Simulation summary

chalcopyrite zinc germanium phosphide, -0.5% biaxial strain in the (110) plane by DFT (LDA) → volume 19 Å³ per atom [experiment: unstrained ZnGeP2 (I-42d): volume 20.05 Å³/atom (diffraction)]